Simulation summary

At the r2SCAN level, Al8AuGa4PtY2 (space group I4/mmm) (remark: doubtful) shows an electronic DOS in a window of about ±0.4 eV centered on the Fermi energy of 0.178 states/eV per atom.
At the r2SCAN level, CdMg (space group P4/mmm) shows an electronic DOS in a window of about ±0.2 eV centered on the Fermi energy of 0.312 states/eV per atom, a ⟨v_F⟩ of 12.94 10⁵ m/s, a G_H of 11.22 GPa, a VRH Young's modulus of 31.26 GPa, a relative energy vs. the Pmma polymorph of 14.25 meV per atom and a Poisson's ratio from the Hill-averaged bulk and shear moduli of 0.393.
At the r2SCAN level, Al5As5InSb (space group Cm) (uniaxially strained by +0.8% along [010]) shows an energy relative to the unstrained structure of 0.504 meV per atom and a uniaxial stress σ (positive in tension) of 0.819 GPa.
According to SevenNet-l3i5 (machine-learned potential), Hf2PdC (space group Cmcm) (remark: without LO-TO splitting) has a top zone-centre optical mode of 515 cm⁻¹.
At the GW (G0W0 from HSE06) level, S7SeSn3Ti (space group R3m) (uniaxially strained by +1% along [0001]) shows a computed VBM–CBM gap of 1.6 eV.
At the rMS-RPBEl level, HfMg3Zr2 (space group I4/mmm) (-3% (110) biaxial strain) shows an electronic DOS in a window of about ±0.4 eV centered on the Fermi energy of 0.720 states/eV per atom.
As measured, Sb2Te3 (R-3m) has a volume of 31.24 Å³/atom (diffraction). According to r2SCAN, antimony telluride (space group R-3c) has a volume per atom of 36 Å3/atom.
At the r²SCAN+D4 level, C5H8Te3 (space group C2/c) shows an electron effective mass m* of 0.99 mₑ.
According to HLE17, Ti3PtS8 (space group R-3m) (at 3 GPa) has a computed VBM–CBM gap of 0.2 eV.
At the PET-MAD-S 1.6 (machine-learned potential) level, Al5AuMoTi (space group Pmm2) shows a G_H of 83.95 GPa, a VRH Young's modulus of 206.4 GPa, a Poisson's ratio from the Hill-averaged bulk and shear moduli of 0.229, a polycrystalline P-wave velocity of 6.097 km/s, a speed of sound (shear waves, polycrystal) of 3.615 km/s and an elastic Debye temperature θ_D of 479.4 K.
At the r2SCAN level, BiNNiO (space group P4/nmm) (pressurized to 3 GPa) shows an electronic DOS in a window of about ±0.2 eV centered on the Fermi energy of 0.209 states/eV per atom.
According to r2SCAN, Ag7Ni3 (space group C2/m) has an E_f of 0.1 eV atom⁻¹.